Formula, Space group, Functional, C33 [GPa], C44 [GPa], C66 [GPa], expt.
perovskite potassium magnesium fluoride, -, optB86b-vdW, 137, 47.3, 47.3, C44 = 49.83 GPa
hexagonal close-packed thulium, -, DFT-r2SCAN, 90.0, 33.1, 30.7, "C33 = 81.5 GPa (ultrasonic velocities at room temperature), C44 = 28.2 GPa (ultrasonic velocities at room temperature)"
barium zinc fluoride, "Cmc21, orthorhombic", revPBE+D3, 73.0, 14.3, 25.3, -
Mn3Al2Si3O12 garnet, -, RPBE, 250, 74.4, 74.4, "C44 = 95 GPa (295 K, Brillouin scattering)"
AlB2-type tantalum diboride, -, AM05, 491, 236, 246, -
hcp lutetium, -, BEEF-vdW, 95.5, 29.9, 30.9, "C33 = 80.9 GPa (single crystal), C44 = 26.8 GPa (295 K, measured values compiled by Hearmon), C66 = 28.5 GPa (hcp, single crystal, 147.4 K)"
forsterite (Mg2SiO4), Pnma, vdW-DF-cx, 308, 77.4, 65.2, -
Mg10Si3O14(OH)4, Pnn2, B3LYP, 279, 84.8, 83.6, -